Simulation summary

At the GGA-PBEsol level, hexagonal LaRu3Si2 (#191) (+2% equibiaxial strain in (10-10)) shows a volume of 16.7 Å³ per atom. In experiments on unstrained LaRu3Si2 (P63/m), the volume is 16.55 Å³/atom (diffraction).